crystal & symmetry & method & result & observed \\
\hline
Cs2CO3 & P21/c & r2SCAN & crystal cohesive energy 4.78 eV/atom & - \\
monoclinic In$_{2}$Ag$_{2}$GeSe$_{6}$ & Cc, no. 9 & optB86b-vdW & unit cell dimension a 12.786 Å; b-axis length 7.552 Å; c 12.726 Å; beta 109.95 degrees & a = 12.692, b = 7.492, c = 12.644 Å (on the paper's own axes) \\